First-principles data

| compound | space group | system | functional | remark | result | experiment |
|---|---|---|---|---|---|---|
| Pt4AuCu | P4/mmm, tetragonal | - | PET-OMat-S (machine-learned potential) | - | atomic volume 15 A^3/atom | - |
| Hf3Ge2 | P4/mbm, tetragonal | Ru incorporated on the Hf sublattice (6-fold site), substitution level 1/18 | OFR2 | - | electronic density of states near the Fermi level (within about 0.4 eV) 0.609 states/eV per atom | - |
| Al3GaP2As2 | I4/mmm, tetragonal | - | vdW-DF3-opt2 | - | atomic volume 18 A^3/atom | - |
| Ga3AlP3As | Pmm2, orthorhombic | Zn incorporated on the Al sublattice, substitution level 1/4 | optB86b-vdW | doubtful: it includes the strain energy of another functional's geometry | substitution energy 1.3 eV | - |
| CaScAu4 (101) surface | P4/mmm, tetragonal | t_film = 13.3 Å | TM | - | electronic density of states near the Fermi level (within about 0.2 eV) 0.510 states/eV per atom | - |
| SrNi4Ga2 (101) surface | I4/mcm, tetragonal | t_film = 13.1 Å | HSE06 | - | work function Φ 3.3 eV | - |
| Rh2CoAl3 | P4/mmm | neutral Al vacancy (14-fold site), 24-atom cell | LDA | - | electronic density of states near the Fermi level (within about 0.4 eV) 0.292 states/eV per atom; total magnetization of the cell 0.000 μ_B; maximum spin magnetic moment on a single atom 0.000 μ_B | - |
| Na2MgAlF7 | Imma | Cl substituting for F (next to 1 Al), 1 in 28 | DD-RSH-CAM | - | theoretical maximum gap around the Fermi energy 11.44 eV; theoretical gap between the highest occupied and lowest unoccupied levels 11.44 eV | - |
| PuOBr | P4/nmm | (100) surface, 6.1 Å film | PBEsol | - | maximum spin magnetic moment on a single atom 4.312 μ_B | - |
| LaCrAs2 | - | (11-20) surface slab, roughly 8 angstroms thick, using the ordered phase's crystallographic axes, outermost lanthanum atoms replaced by yttrium | PBEsol | - | theoretical band gap 0.0 eV | - |
| LaPd2GaGe | P4/nmm, tetragonal | - | PBEsol | - | electronic density of states near the Fermi level (within about 0.4 eV) 0.673 states/eV per atom | - |
| TiVO4 | P21/m, monoclinic | - | HISS | doubtful | theoretical maximum gap around the Fermi energy 4.016 eV | - |
| ScZrS | P4/nmm, tetragonal | neutral Sc-on-S antisite, 24-atom supercell, elemental reference states | r²SCAN+SOC | - | energy of formation 5.7 eV | - |
| MgZn7O8 | Cm, monoclinic | neutral Zn vacancy defect (site 5 of 7), 32-atom supercell | PBEsol | doubtful: the moment doesn't fit the electron count, so bands are partly filled on this k-mesh | total magnetization of the cell 1.703 μ_B; maximum spin magnetic moment on a single atom 0.342 μ_B | - |
| InSe | Pmmn | Sn substituting for In (6-fold site), 1 in 12 | MGGAC | - | electronic density of states near the Fermi level (within about 0.4 eV) 0.146 states/eV per atom | - |
| KRh2P2 | I4/mmm, tetragonal | - | r²SCAN | - | atomic volume 20 A^3/atom | volume 19.59 Å³/atom (diffraction) |
| Ca4Mg3CoS8 | Fmm2 | - | HSE06 | - | maximum spin magnetic moment on a single atom 2.527 μ_B | - |
| Zr3SSe5 | P31m, trigonal | - | HSE06+D3 | - | atomic volume 26 A^3/atom | - |
| YRh5SnP2 | P4/mmm | neutral Rh-on-Sn antisite, 36-atom cell, from the pure elements | HSE06 | doubtful: it includes the strain energy of another functional's geometry | energy of formation 3.9 eV | - |
| Pd5Te | C2/m, monoclinic | - | r²SCAN | - | heat of formation -0.2 eV atom⁻¹ | - |
| Ti5Sn3 | P63/mcm, hexagonal | Lu incorporated on the Sn sublattice, substitution level 1/12 | PET-OMat-S (machine-learned potential) | - | substitution energy 2.5 eV | - |
| ZnAl2O4 spinel | Fd-3m | Pb substituting for Zn, 1 in 4 | r²SCAN | - | substitution energy 4.1 eV | - |
| YbBr2 (010) surface | Pbca, orthorhombic | t_film = 13.5 Å | PBEsol | - | theoretical band gap 0.6 eV | - |
| KCuO2 (100) surface | Cmcm, orthorhombic | t_film = 8.9 Å | PBEsol | - | ionization energy 3.6 eV | - |